Calculated properties

Within PET-MAD-S 1.6 (machine-learned potential), Hf2Ta (P3m1) is found to have an energy of formation of 0.12 eV per atom.
strontium titanate (P6$_3$/mmc) was studied in DFT-PBE, where its energy of formation equals -3.12 eV per atom. In the lab, SrTiO3 (Pm-3m) shows a formation enthalpy of -1671 kJ/mol (298 K, Kubaschewski's thermochemical tables).
ordered Mg$_{0.5}$Zn$_{0.5}$O (C2/m) was studied in DFT (r2SCAN), where its energy of formation equals -2.26 eV per atom.
Nb2AgCu3 (P3m1) was studied in optB86b-vdW, where its energy of formation equals 0.22 eV per atom.
Within DFT-PBEsol, LiScTaS4 (P2/m) is found to have an energy of formation of -1.43 eV per atom.
Ga$_6$AlSb$_7$ (R3m) was studied in PBE+D3 (remark: doubtful: it includes the strain energy of another functional's geometry), where its energy of formation equals -0.17 eV per atom.
Within DFT-PBE, CdPbSeTe (P3m1) is found to have an energy of formation of -0.42 eV per atom.
Within DFT (LDA), Ag$_2$MnGeTe$_4$ (I$\bar{4}$2m) (remark: not the ground state; doubtful: it includes the strain energy of another functional's geometry) is found to have an energy of formation of 0.27 eV per atom.